Q: What does G0W0 from r2SCAN give for Hf3NbN4 (space group R-3m)?
A: The lifetime of electrons at 2 eV by G0W0 is 6.5 fs, the inelastic mean free path of electrons at 2 eV by G0W0 is 3.7 nm, the inelastic mean free path of electrons at 5 eV by G0W0 is 0.8 nm, the lifetime of holes at 2 eV by G0W0 is 5.4 fs and the inelastic mean free path of holes at 2 eV by G0W0 is 4.5 nm.

Task: estimate the r²SCAN result for Bi1 S2 Sc4 (space group R-3m).
Answer: energy of formation -1.34 eV/atom

Q: What does r2SCAN+rVV10, Reuss's bound at 300 K give for Cs4 O7 V2 (space group C2/m)?
A: The Reuss bulk modulus at 300 K by r2SCAN with dispersion forces is 29.2 GPa.

Q: What does r²SCAN give for Mo1 N2 Y1 (space group C2/m)?
A: The density is 7.46 g/cm³, the energy above competing phases is 174 meV/atom, the cohesive energy is 5.97 eV/atom and the states at Fermi level is 0.17 per eV per atom.

Experimentally, LiInTe2 (I-42d) has a band gap of 1.46 eV (chalcopyrite).
Q: What does HSE06 give for chalcopyrite LiInTe2 (space group I-42d)?
A: The theoretical least direct gap is 2.26 eV.

Q: What does r²SCAN give for the (102) surface of SmCo2P2 (space group I4/mmm)?
A: The surface energy is 1.43 J/m2.

Task: estimate the an optimally tuned hybrid with spin-orbit coupling result for Be1 Se4 Zn3 (space group P-43m).
Answer: theoretical band gap 3.51 eV

Q: What does r²SCAN give for Ba1 Cu1 La1 Te3 (space group Pnma)?
A: The shear modulus is 19 GPa and the Young's modulus is 47 GPa.

Task: estimate the r2SCANh result for Hg2WO4 (space group C2/c).
Answer: net moment 0.00 μB/atom

Task: estimate the r²SCAN result for Li4V2F9 (space group P-3c1).
Answer: volume 10.0 Å³/atom

Task: estimate the r²SCAN result for Hf1 Li1 Se2 (space group P-3m1).
Answer: shear modulus 40 GPa and Young's modulus 97 GPa

Q: What does the Bethe-Salpeter equation for an X-ray absorption spectrum (on r2SCAN's bands) give for As1 Cu1 O4 Tl2 (space group P2_1) (remark: at one of O's 4 sites)?
A: The cross-section at the first peak of the O K edge by the Bethe-Salpeter equation is 1.87 Mb.

Q: What does HSE06 give for half-Heusler ZrPdSn?
A: The theoretical least direct gap is 1.46 eV and the theoretical band gap with spin-orbit coupling is 0.64 eV.

Q: What does r2SCAN+DMFT at 600 K with no U on the anions, paramagnetic, at long wavelengths give for β-VTeO4?
A: The long-wave refractive index by DMFT is 2.28.

Q: What does r²SCAN give for Fe3 Sn4 (space group C2/m)?
A: The largest atomic moment is 2.66 μB, the magnetisation is 0.00 T, the size of the spin polarisation at Fermi level is 0.00 % and the lead of parallel spins over the best other order is -19 meV per magnetic atom.

Task: estimate the Boltzmann equation in r2SCAN+rVV10 result for Bi3 S6 Sc1 (space group P2_1/m) (temperature: 300) (remark: relaxed again to an a axis 11% shorter than its try's).
Answer: mean lattice thermal conductivity at 300 K by the Boltzmann equation in r2SCAN 1.22 W/(m K), lattice thermal conductivity in its worst direction at 300 K by the Boltzmann equation in r2SCAN 0.62 W/(m K), ratio of the best direction's lattice thermal conductivity to the worst's at 300 K by the Boltzmann equation in r2SCAN 3.16, mean width of the phonons, as a share of their frequency, at 300 K by the Boltzmann equation in r2SCAN 3.74 % and share of the lattice thermal conductivity that is tunnelling between modes at 300 K by the Boltzmann equation in r2SCAN 23.91 %

Q: What does r²SCAN give for the (131) surface of Mg6Se5S (space group C2/m)?
A: The ionization energy is 5.60 eV.

Task: estimate the OFR2 result for Co2 Fe5 (space group R-3m).
Answer: net moment 2.34 μB/atom

Q: What does PBEsol give for ordered In0.5Ga0.5Bi (space group P-4m2)?
A: The net moment is 0.00 μB/atom.

Q: What does a switching path (energies and Berry phases in r2SCAN+rVV10) give for Br6 Gd1 K1 Na2 (space group R3)?
A: The ideal switching field is 378.9 MV/cm.

Task: estimate the r²SCAN result for Al3 V2 (space group C2/m).
Answer: net moment 0.00 μB/atom

Task: estimate the HSE06 result for Mg2CdZnO4 (space group I-42m).
Answer: theoretical least direct gap 3.00 eV, theoretical band gap with spin-orbit coupling 2.99 eV, density 4.69 g/cm³ and energy above competing phases 76 meV/atom

When Ba2 Ga1 Ge1 N1 (P21/m) is measured, the volume is 26.90 Å³/atom (diffraction).
Task: estimate the r2SCAN+rVV10 result for Ba2 Ga1 Ge1 N1 (space group P2_1/m).
Answer: volume 26.6 Å³/atom

Q: What does r²SCAN give for In3 Nb1 Ti4 (space group P4/mmm)?
A: The density is 7.09 g/cm³, the energy above competing phases is 18 meV/atom, the cohesive energy is 4.27 eV/atom and the states at Fermi level is 0.43 per eV per atom.

Q: What does PBEsol give for the (110) facet of Cu1 Ti1 W1 (space group P4/nmm)?
A: The surface energy is 2.51 J/m2.

Task: estimate the r2SCANh result for Ca2 P1 Sb3 Si2 (space group C2).
Answer: electronic permittivity 10.19, lowest optical vibration at Γ 32 cm⁻¹ and highest vibration at Γ, with the longitudinal shift 486 cm⁻¹

Q: What does r²SCAN give for Ca1 La2 P6 Ru6 (space group Immm)?
A: The volume is 17.4 Å³/atom.

Q: What does isotropic Eliashberg theory in r2SCAN give for Sn1 V8 (space group I4/mmm)?
A: The superconducting temperature by isotropic Eliashberg theory in r2SCAN is 13.1 K.

Q: What does r²SCAN give for the (101) facet of B1 V2 (space group I4/m)?
A: The work function is 3.57 eV.

Task: estimate the r²SCAN result for the (10-11) facet of Be2 Hf1 (space group P6/mmm).
Answer: surface energy 2.10 J/m2

Q: What does HSE06 give for Li2 Se4 Si1 Zn1 (space group I-42m)?
A: The theoretical least direct gap is 3.00 eV.

Task: estimate the Boltzmann equation in the hybrid HSE06 result for chalcopyrite AgAlS2 (space group I-42d) (temperature: 300).
Answer: mean lattice thermal conductivity at 300 K by the Boltzmann equation in HSE06 1.46 W/(m K), lattice thermal conductivity in its worst direction at 300 K by the Boltzmann equation in HSE06 1.37 W/(m K), ratio of the best direction's lattice thermal conductivity to the worst's at 300 K by the Boltzmann equation in HSE06 1.09, mean width of the phonons, as a share of their frequency, at 300 K by the Boltzmann equation in HSE06 4.22 % and share of the lattice thermal conductivity that is tunnelling between modes at 300 K by the Boltzmann equation in HSE06 11.60 %